Calculated properties

CoPt3 (space group I4/mmm), (100) surface, 3.8 Å film by HSE06 hybrid DFT → density of states within about 0.2 eV of the Fermi level 0.386 states/eV per atom, spin polarisation near the Fermi level -11.04 %, largest spin moment on one atom 2.640 μB
LaScAl$_4$ (space group F-43m, cubic), point defect Zr$_{\mathrm{Sc}}$, 1 in 4 by r2SCAN meta-GGA → density of states within about 0.4 eV of the Fermi level 0.538 states/eV per atom
hcp Ni(11-20), 6.1 Å film by DFT (PBEsol) → work function 4.7 eV [measured: Ni (Fm-3m): work function = 5.04 eV]
MnCo2Si (space group P4/mmm), As substituting for Si, 1 in 8 by MACE-MPA-0 (machine-learned potential) → substitution energy 1.2 eV
RuGa$_2$ (space group Fddd, orthorhombic) by MACE-MPA-0 (machine-learned potential) → volume 14 Å³ per atom
SnPt$_3$S$_4$Se$_4$ (space group P-3m1, trigonal), point defect P$_{\mathrm{S}}$ (site 1 of 2), 1 in 16 by rVV10 → substitution energy 0.4 eV
MnAlTe$_4$ (space group P2/m, monoclinic), ultrathin sheet, 1 layer by optB88-vdW (remark: doubtful: it includes the strain energy of another functional's geometry) → energy of formation -0.1 eV per atom
ordered Cd$_{0.6}$Zn$_{0.4}$Te(010) (space group Cm, monoclinic), 8.9 Å film by HSE06 hybrid DFT → ionization potential 5.8 eV
CaY$_2$GaO (space group P4/mmm, tetragonal) by r2SCAN meta-GGA → volume 21 Å³ per atom
ordered AlP$_{0.5}$Sb$_{0.5}$(010) (space group Pmc2$_1$, orthorhombic), 14.2 Å film by HSE06 hybrid DFT → electron affinity 3.9 eV
LaYAg$_2$(110) (space group P4/mmm, tetragonal), 10.3 Å film by r2SCAN meta-GGA → surface energy 0.9 J/m²
Pt$_7$Ag$_2$(0001) (space group P-31m, trigonal), 13.8 Å film by HSE06 hybrid DFT → calculated band gap 0.0 eV
rhombohedral RuScSr2O6 (space group R-3), O_i^× defect, 30 atoms per supercell by r2SCAN meta-GGA (remark: not the ground state) → largest shift of a host atom 0.893 Å
Nb$_6$Mo$_5$Rh (space group C2/m, monoclinic), neutral point defect V$_{\mathrm{Mo}}$ (site 3 of 3), 24-atom cell by MGGAC → density of states within about 0.4 eV of the Fermi level 0.651 states/eV per atom
ordered Ga$_{0.5}$Al$_{0.5}$Bi(11-20) (space group R3m, rhombohedral), 4.5 Å film by PET-MAD-S 1.6 (machine-learned potential) → surface energy 0.4 J/m²
Sc$_5$Ir$_4$In (space group P4/mmm, tetragonal) by WC → calculated band gap 0.0 eV
ZnTe (space group P4$_2$/mnm, tetragonal) by PET-MAD-S 1.6 (machine-learned potential) → volume 30 Å³ per atom [measured: ZnTe (F-43m): volume = 28.22 Å³/atom (diffraction)]
Cr4Hf2Ge5 (space group Ibam), neutral Cr-on-Hf antisite, 44-atom cell, from the pure elements by MACE-MPA-0 (machine-learned potential) → defect formation energy 2.0 eV
L12 NbRu$_3$, point defect Zr$_{\mathrm{Nb}}$, 25% Zr by r2SCAN meta-GGA → density of states within about 0.4 eV of the Fermi level 1.063 states/eV per atom
Sn3Ge4 (space group C2/m), (100) surface, 14.1 Å film, hydrogen-capped by HSE06 hybrid DFT → electron affinity 4.1 eV
MoCoGa (space group I4mm, tetragonal) by DFT (PBEsol) (remark: without LO-TO splitting) → top optical phonon 256 cm⁻¹
RhPd5Au3 (space group Imm2) by r2SCAN meta-GGA → density 14.35 g/cm³, mean distance to the nearest neighbour 2.786 Å, lattice constant a 3.949 Å, lattice constant b 8.491 Å, lattice constant c 8.463 Å, mean distance from Pd to its 12 nearest neighbours 2.816 Å
La$_2$Pd$_2$Au$_3$(001) (space group C2/m, monoclinic), 20.1 Å film by DFT (PBEsol) → surface energy 1.3 J/m²
W$_4$Ir$_5$Zn (space group P4/mmm, tetragonal) by MACE-MPA-0 (machine-learned potential) → bulk modulus 309 GPa